Simulation summary

Bi2Cu2InO4Te2 (I4/mmm) was studied in r2SCAN+rVV10, where its mean Bader charge (Bi) equals 1.76 e, its mean Bader charge (Cu) equals 0.21 e, its mean Bader charge (In) equals 2.01 e, its mean Bader charge (O) equals -1.24 e and its mean Bader charge (Te) equals -0.48 e.
Within r2SCAN+rVV10, CsLiCeS3 (P2_1/m) is found to have a field gradient Vzz (Cs) of -6.09 ×10²¹ V/m², a field gradient's asymmetry (Cs) of 0.72, a quadrupole coupling size (Cs) of 0.505 MHz, a highest NQR line (Cs) of 0.102 MHz, a field gradient Vzz (Li) of 0.051 ×10²¹ V/m² and a field gradient's asymmetry (Li) of 0.87.
Within r2SCAN+rVV10, C10H16FeN6O2 (Cc) is found to have an electrons per atom (filled shells, N 2p) of 3.0, a band centre from the valence band top (filled shells, N 2p) of -6.62 eV, an electrons per atom (filled shells, H 1s) of 0.6 and a band centre from the valence band top (filled shells, H 1s) of -7.04 eV.
n-decane (C10H22) was studied in r2SCAN+rVV10, where its gap slope with pressure equals 191 meV/GPa, its theoretical gap slope with log volume equals -1.80 eV and its hydrostatic bulk modulus equals 9.4 GPa.
Mg4Pt15Sn (P4/mmm) was studied in DFT-r2SCAN, where its interband ε2 (0.5 eV) equals 74, its interband ε2 (0.75 eV) equals 45, its interband ε2 (1 eV) equals 37, its interband ε2 (1.25 eV) equals 33, its interband ε2 (1.5 eV) equals 32 and its interband ε2 (2 eV) equals 28.
Y2SbO2 (I4/mmm) was studied in DFT-r2SCAN, where its electrons per atom (filled shells, O 2p) equals 4.9 and its band centre from the Fermi level (filled shells, O 2p) equals -4.47 eV.
Fe3Zn4 (I4/mmm) was studied in DFT-r2SCAN, where its states at the Fermi level equals 0.33 per eV per atom.
Within DFT-r2SCAN, Ti3VZn2 (Cmmm) is found to have an electrons per atom (filled shells, Ti 3d) of 3.1, a band centre from the Fermi level (filled shells, Ti 3d) of -1.36 eV, an electrons per atom (filled shells, V 3d) of 4.0, a band centre from the Fermi level (filled shells, V 3d) of -1.47 eV, an electrons per atom (filled shells, Zn 3d) of 9.9 and a band centre from the Fermi level (filled shells, Zn 3d) of -7.15 eV.
Within DFT-r2SCAN, Mg8Al (I4/mmm) is found to have an elastic constant (C11) of 79.3 GPa, an elastic constant (C12) of 20.3 GPa, an elastic constant (C13) of 28.6 GPa, an elastic constant (C33) of 70.5 GPa, an elastic constant (C44) of 30.0 GPa and an elastic constant (C66) of 18.4 GPa.
Y2Zr3Rh2 (C2/m) was studied in DFT-r2SCAN, where its reflectance (450 nm) equals 48 %, its reflectance (550 nm) equals 54 %, its reflectance (633 nm) equals 58 % and its reflectance (650 nm) equals 58 %.
MgNiGe (Pnma) was studied in DFT-r2SCAN, where its mean Bader basin volume (Mg) equals 5.9 Å³, its mean Bader basin volume (Ni) equals 16.5 Å³ and its mean Bader basin volume (Ge) equals 22.5 Å³.
Sr2CoSbO6 (P2_1/c) was studied in r2SCAN+U shifted to the HSE06 gap, where its onset of direct absorption at 1 per μm equals 3.03 eV, its theoretical onset above band gap equals 0.21 eV, its onset of direct absorption at 10 per μm equals 3.29 eV, its direct absorption at 589 nm equals 0.00 per μm and its efficiency of an ideal solar cell 0.5 μm thick by direct absorption equals 4.3 %.
Within DFT-r2SCAN, CoAl12 (Im-3) is found to have an absorption of a small sphere in water (400 to 700 nm) of 5.8 μm²/μm³ and an absorption of a small sphere in water (700 to 1350 nm) of 1.9 μm²/μm³.
Within DFT-r2SCAN, Ba4Au3Al (Pmm2) is found to have a states at Fermi level with spin-orbit coupling of 0.65 per eV per atom.
La2SbN (P4/nmm) was studied in DFT-HSE06, where its theoretical band gap equals 0.13 eV.
YGa2Ge (P4/mmm) was studied in DFT-r2SCAN, where its resistivity times mean free path along worst axis equals 10.2 ×10⁻¹⁶ Ω m².
PuTiI4 (C2/m) was studied in DFT-HSE06, where its theoretical least direct gap equals 0.68 eV.
La3Au2In (P4/mmm) was studied in DFT-r2SCAN, where its states at the Fermi level per eV per atom of its element (La 5d) equals 1.01, its states at the Fermi level per eV per atom of its element (La 4f) equals 0.12, its states at the Fermi level per eV per atom of its element (Au 5d) equals 0.083, its states at the Fermi level per eV per atom of its element (In 5s) equals 0.046 and its states at the Fermi level per eV per atom of its element (In 5p) equals 0.37.
Within r2SCAN+rVV10 shifted to the HSE06 gap, rock-salt RbBr (Fm-3m) is found to have a refractive index at long wavelengths of 1.60, an electronic permittivity of 2.56, a refractive index at 589 nm of 1.62, a Abbe number of 39, an onset of direct absorption at 1 per μm of 5.54 eV and a theoretical onset above band gap of 0.01 eV. Measurements on it find a refractive index of 1.553 (powder, at 589 nm, grain immersion in white light) and an electronic permittivity of 2.34 (298 K).
Within r2SCAN+rVV10, K2ReI2Cl4 (I4/mmm) is found to have a net magnetic moment of 0.00 μB per atom.
Ag5SF2 (Cm) was studied in DFT-r2SCAN, where its elastic constant (C46) equals -0.5 GPa.
C26H20Mn2N4O12P2 (P-1) was studied in r2SCAN+rVV10, where its volume equals 10.2 Å³ per atom.
Within DFT-r2SCAN, SrLaPt2Ge4 (Amm2) is found to have a shear modulus of 39.0 GPa, a Young's modulus of 103 GPa, a Poisson ratio of 0.32, a density of 8.78 g/cm³, a hydrostatic bulk modulus of 92.1 GPa and a universal anisotropy index of 0.21.
Co2Ge (Pnma) was studied in DFT-r2SCAN, where its log moment slope with log volume equals 1.66 and its hydrostatic bulk modulus equals 197 GPa.
NbMnNi4 (C2/m) was studied in DFT-r2SCAN, where its electrons per atom (filled shells, Nb 4d) equals 4.4, its band centre from the Fermi level (filled shells, Nb 4d) equals -3.27 eV, its electrons per atom (filled shells, Mn 3d) equals 5.6, its band centre from the Fermi level (filled shells, Mn 3d) equals -3.04 eV, its electrons per atom (filled shells, Ni 3d) equals 8.8 and its band centre from the Fermi level (filled shells, Ni 3d) equals -2.13 eV.
Within r2SCAN+rVV10, Fr4HgAs2 (R-3m) is found to have an electrons per atom (filled shells, Hg 5d) of 9.9, a band centre from the valence band top (filled shells, Hg 5d) of -7.17 eV, an electrons per atom (filled shells, As 4s) of 1.8, a band centre from the valence band top (filled shells, As 4s) of -9.46 eV, an electrons per atom (filled shells, As 4p) of 4.6 and a band centre from the valence band top (filled shells, As 4p) of -0.92 eV.
Within DFT-r2SCAN, Ti2NbFe3 (P4/mmm) is found to have a plasma frequency of 5.08 eV, a rms Fermi velocity of 4.20 ×10⁵ m/s, a resistivity times mean free path of 8.53 ×10⁻¹⁶ Ω m², a lowest plasma frequency of 4.77 eV, a highest plasma frequency of 5.22 eV and a resistivity times mean free path along best axis of 8.12 ×10⁻¹⁶ Ω m².
Within r2SCAN+rVV10, (NH4)2PaF7 (P2_1/c) is found to have an electrons per atom (filled shells, Pa 5f) of 1.2, a band centre from the valence band top (filled shells, Pa 5f) of -1.66 eV, an electrons per atom (filled shells, F 2p) of 5.5 and a band centre from the valence band top (filled shells, F 2p) of -1.36 eV.
AlNb3(AsO4)6 (R3) was studied in DFT-r2SCAN, where its mean Bader charge (Al) equals 2.63 e, its mean Bader charge (Nb) equals 3.01 e, its mean Bader charge (As) equals 2.94 e and its mean Bader charge (O) equals -1.22 e.
Mn3Au4 (I4/mmm) was studied in DFT-r2SCAN, where its sizes of spin moments (with spin-orbit coupling, Mn) equals 4.10 μB.
Within DFT-r2SCAN, Ti2NbSi (Cmcm) (remark: metallic, and in good metals electrons carry most of the heat) is found to have an electronic thermal conductivity by Wiedemann Franz at 300 K of 18 W/(m K), a bulk over shear modulus of 2.04, a longitudinal sound speed of 6.85 km/s, a transverse sound speed of 3.73 km/s, a mean sound speed of 4.16 km/s, a Debye temperature of 489 K and a minimum lattice thermal conductivity of 1.2 W/(m K).
SrNp2S5 (P2_1/c) was studied in DFT-r2SCAN, where its nearest neighbours (Np–S) equals 2.68 Å and its nearest neighbours (Sr–S) equals 2.98 Å.